Computed values

monoclinic Fe1 Mn1 S3 (space group #11); MACE-MPA-0 (machine-learned potential); bulk modulus K: 56 GPa
tetragonal ordered Ta0.5Nb0.5Zn3 (space group #123); r2SCAN+rVV10; DOS within ~0.4 eV of EF: 0.322 states/eV per atom
TiWCN (space group P3); rMS-RPBEl; DOS within ~0.4 eV of EF: 0.337 states/eV per atom
hexagonal Li1 Na1 Te1 (space group #189), Bi_Te (next to 6 Li and 3 Na), 16.7% Bi-doped; AK13; calculated width of the largest electronic gap close to EF: 3.903 eV; calculated gap between the highest occupied and lowest unoccupied levels: 0.000 eV
orthorhombic Cu1 Ir2 La2 (space group #71); DFT-r2SCAN; DOS within ~0.2 eV of EF: 0.564 states/eV per atom
Heusler ScAu2Al (110), 11.5 Å thick film; rev-vdW-DF2 (remark: doubtful: it includes the strain energy of another functional's geometry); γ_surf: 1.3 J/m2
Mo2 S10 Ta2 W1, W_Ta^{0} (site 1 of 2) in a sheet, vs. pure elements, 30 atoms/cell; DFT-r2SCAN; ΔEf: 0.8 eV
tetragonal C2 Si1 Ti1 (space group #115); DFT-r2SCAN; unit cell dimension a: 3.182 Å; c-axis length: 9.258 Å
HfZr12Al3 (space group P4/mmm), neutral Zr vacancy (site 5 of 5), 32-atom cell, from the pure elements; WC (remark: doubtful: it includes the strain energy of another functional's geometry); ΔEf: 2.5 eV
Mg4Ga2N (space group I41/amd), (110) surface, 6.0 Å film; PET-OMAD-S (machine-learned potential); γ_surf: 1.1 J/m2
Zn2SnSiAs4 (space group P1); DFT-PBEsol; formation energy: -0.1 eV per atom
triclinic Ag4 Se5 Sn2 (space group #2); DFT (LDA); DOS within ~0.4 eV of EF: 0.464 states/eV per atom
orthorhombic barium zirconium oxide (space group #74); r2SCAN+rVV10 (remark: doubtful: it includes the strain energy of another functional's geometry); formation energy: -3.7 eV per atom; vs experiment: BaZrO3 (cubic perovskite, Pm-3m): formation enthalpy -1779 kJ/mol, or -3.688 eV/atom (powder, 298.15 K, bomb calorimetry)
Tl3In2I5 (space group C2/m); r2SCAN+SOC (remark: doubtful: it includes the strain energy of another functional's geometry); formation energy: -0.7 eV per atom
monoclinic Ag5 Cu4 (space group #12), Ni_Ag (site 2 of 3), on 1 of 20 sublattice sites; BEEF-vdW; DOS within ~0.4 eV of EF: 0.324 states/eV per atom
tetragonal Be1 Hg3 S4 (space group #121); DFT-PBEsol; lowest zone-center optical phonon frequency (negative if imaginary): 30.07 cm⁻¹
SrCa2YPt (space group P2/m), W substituting for Sr, 1 in 6; DFT-r2SCAN (remark: doubtful: it includes the strain energy of another functional's geometry); energy of substitution: 4.7 eV
hexagonal Ag1 In1 Sr1 (10-10) (space group #189), 20.2 Å thick film; DFT-r2SCAN; work function Φ: 2.6 eV
Fe5Ir4 (space group I4/mmm); DFT-PBEsol (remark: not the ground state); transverse elastic wave velocity in the polycrystal: 3.108 km/s; elastic-constant Debye temperature TD: 445.5 K
tetragonal ordered Hf2Ge0.5Si0.5 (space group #97), Ge_Si^{0}, vs. pure elements, 24 atoms/cell; SCAN+rVV10 (remark: doubtful: it includes the strain energy of another functional's geometry); ΔEf: 0.0 eV
Ni3Ge (space group I4/mmm), (100) surface, 7.2 Å film; WC; DOS within ~0.2 eV of EF: 1.145 states/eV per atom
rhombohedral bismuth iron oxide (space group #161); vdW-DF-C09; calculated width of the largest electronic gap close to EF: 0.878 eV; calculated gap between the highest occupied and lowest unoccupied levels: 0.878 eV
hexagonal Bi1 In1 Ni2 (space group #187), Ge_Bi (site 1 of 2), on 1 of 9 sublattice sites; r2SCAN+SOC (remark: doubtful: it includes the strain energy of another functional's geometry); energy of substitution: -0.6 eV
SrH4N2 (space group I41/amd), (001) surface, 13.6 Å film; PET-MAD-S 1.6 (machine-learned potential); γ_surf: 0.4 J/m2